First-principles data

CHGNet 0.3.0+D3(BJ) (machine-learned potential) predicts that PbZrO₃ (PZO) (space group Amm2) (-0.75% uniaxial strain along [001]) has an average volume per atom of 14.9 Å³/atom. Measurements on unstrained PbZrO3 (Amm2) find a volume of 14.36 Å³/atom (diffraction).
HSE06+D3 predicts that C₂₆H₈F₄N₄S₂ (space group P2₁/c) has a calculated smallest valence-to-conduction band gap at the same k-point of 0.758 eV and a directional harmonic mean hole mass ⟨1/mh*⟩⁻¹ of 3.398 m0.
HSE06+BSE gives KTaO3 (space group Pm-3m) (+0.75% shear strain between [110] and [001]) a refractive index n at 589 nm with electron-hole interaction of 2.375. Measurements on unstrained KTaO3 (Pm-3m) find a refractive index of 2.2425 (at 589 nm).
DFT (PBEsol) gives V₂RhPd (space group P4/mmm) an elastic modulus C13 of 161.8 GPa, an elastic modulus C33 of 387.6 GPa, an elastic modulus C44 of 135.6 GPa, a Poisson's ratio from the Hill-averaged bulk and shear moduli of 0.301, a vL (polycrystal) of 6.314 km/s and a transverse sound velocity vt of the polycrystalline aggregate of 3.371 km/s.
DFT (LDA) predicts that C₁₂H₁₈Cd₂Cl₄N₆Te₂ (space group P1̄) (remark: doubtful) has a directional harmonic mean hole mass ⟨1/mh*⟩⁻¹ of 1.403 m0.
r2SCAN+D3(BJ) gives RbSbH₆ (space group Pmmm) (at 2.5 GPa) a density of states within about 0.2 eV of the Fermi energy of 0.092 states/eV per atom.
hybrid DFT (HSE06) predicts that CsKBi₃ (space group Fmmm) (remark: doubtful: it includes the strain energy of another functional's geometry) has a formation enthalpy of -0.32 eV atom⁻¹.
MACE-MPA-0 (machine-learned potential) gives Hf₂TiNi₄Ge₄ (space group Immm) (+1.6% uniaxial strain along [010]) an E(ε) − E(0) of 1.730 meV per atom and a uniaxial tensile stress (negative in compression) of 2.348 GPa.